{"formula": "alpha-MnTe", "sg": "P63/mmc", "experiment": "ordered moment 5 μB (NiAs type, for Mn)", "xc": "PBEsol", "maximum local spin moment [μB]": 4.252}
{"formula": "Sn₂Co₃O₈", "sg": "No. 14", "xc": "r²SCAN", "maximum local spin moment [μB]": 2.880}
{"formula": "NiNaO₂", "sg": "No. 14", "case": "(001) plane strained biaxially by +1%", "experiment": "unstrained NiNaO2 (monoclinic Jahn-Teller distorted layered structure, C2/m): ordered moment 1 μB (powder, for Ni, neutron diffraction)", "xc": "PBEsol", "maximum local spin moment [μB]": 0.704, "energy relative to the unstrained structure [meV atom⁻¹]": 1.001, "avg. in-plane stress (+ = tension) [GPa]": 2.009}
{"formula": "LiScCoF6", "sg": "P42nm", "xc": "r²SCAN", "maximum local spin moment [μB]": 2.770}
{"formula": "FeLi₂P₂S₆", "sg": "No. 149", "case": "(0001) plane strained biaxially by +1%", "xc": "PBEsol", "maximum local spin moment [μB]": 3.231, "energy relative to the unstrained structure [meV atom⁻¹]": 1.387, "avg. in-plane stress (+ = tension) [GPa]": 1.322}
{"formula": "spinel CdCr2S4", "sg": "Fd-3m", "experiment": "ordered moment 3 μB (normal cubic spinel, single crystal, for Cr, 2 K, SQUID magnetometry)", "xc": "RPBE", "maximum local spin moment [μB]": 2.770}
{"formula": "NiYF₆", "sg": "No. 132", "xc": "r²SCAN", "maximum local spin moment [μB]": 2.230}
{"formula": "rhodochrosite (MnCO₃)", "case": "biaxially strained by -1.5% in the (10-10) plane, cell otherwise fixed", "experiment": "unstrained MnCO3 (calcite, R-3c): ordered moment 5 μB (for Mn)", "xc": "r²SCAN", "maximum local spin moment [μB]": 4.546, "energy relative to the unstrained structure [meV atom⁻¹]": 3.971, "avg. in-plane stress (+ = tension) [GPa]": -4.096}
{"formula": "RbMnH3", "sg": "Pm-3m", "xc": "PW91", "maximum local spin moment [μB]": 4.087}
{"formula": "VCdO₃", "sg": "No. 62", "xc": "r²SCAN", "maximum local spin moment [μB]": 1.020}
{"formula": "Bi2Fe2Al2O9", "sg": "Pbam", "xc": "r²SCAN", "maximum local spin moment [μB]": 4.130}
{"formula": "Fe3S4", "sg": "F-43m", "experiment": "Fe3S4 (Fd-3m): ordered moment 3.25 μB (for Fe, 10 K, neutron powder diffraction)", "xc": "LDA+U", "maximum local spin moment [μB]": 3.367}